Computed values

With GFN1-xTB (tight binding), we obtain for altaite (lead(II) telluride) (+1.5% axial strain in the [110] direction) an average volume per atom of 30.2 Å3/atom. As measured, unstrained PbTe (Fm-3m) has a volume of 29.18 Å³/atom (diffraction). Calculations on HgMg3Te2Se2 (space group Amm2) with DFT (LDA) yield an average volume per atom of 29.0 Å3/atom. With DFT-r2SCAN, we obtain for defect chalcopyrite CdAl2Te4 (space group I-4) an average volume per atom of 33.1 Å3/atom. Calculations on Cu2AuZn3 (space group P4/mmm) with PET-OMAD-S (machine-learned potential) (remark: doubtful: it relaxed to a cell whose proportions differ from the given one's by over 8%) yield an average volume per atom of 13.3 Å3/atom. With r2SCAN+SOC, we obtain for TaW2N3 (space group P31m) an average volume per atom of 12.1 Å3/atom. Calculations on CdIn2SnN4 (space group I-42m) with DFT-r2SCAN yield an average volume per atom of 15.6 Å3/atom. Calculations on NaBO2 (space group Cmc21) (+3% uniaxial strain along [010]) with DFT-PBEsol yield an average volume per atom of 13.0 Å3/atom. As measured, unstrained NaBO2 (R-3c) has a volume of 11.08 Å³/atom (diffraction). With DFT-r2SCAN, we obtain for NaIrTe2 (space group P-3m1) an average volume per atom of 25.2 Å3/atom. Calculations on MgSn2O3 (space group Pmm2) with DFT-r2SCAN yield an average volume per atom of 18.9 Å3/atom. Calculations on MgIn2 (space group C2/c) with N12 yield an average volume per atom of 23.6 Å3/atom. Calculations on zincblende magnesium sulphide with r2SCAN+D3(BJ) yield an average volume per atom of 22.4 Å3/atom. When MgS (Fm-3m) is measured, the volume is 17.61 Å³/atom (diffraction). With SevenNet-l3i5+D3(BJ) (machine-learned potential), we obtain for gamma-indium monoselenide (space group R3m) (-0.8% axial strain in the [11-20] direction) an average volume per atom of 29.7 Å3/atom. Calculations on BaO4 (space group C2/c) with r2SCAN+D3(BJ)-ATM yield an average volume per atom of 13.9 Å3/atom. Calculations on titanium arsenide (space group P-6m2) with DFT-HSE06 yield an average volume per atom of 17.3 Å3/atom. Calculations on osbornite (titanium mononitride) (under biaxial strain of +0.5% in the (001) plane) with GFN1-xTB (tight binding) yield an average volume per atom of 9.2 Å3/atom. Measurements on unstrained TiN (Fm-3m) find a volume of 9.49 Å³/atom (diffraction). Calculations on PbZnSSe (space group P63mc) (pressure: 2 GPa) with rVV10 yield an average volume per atom of 25.3 Å3/atom.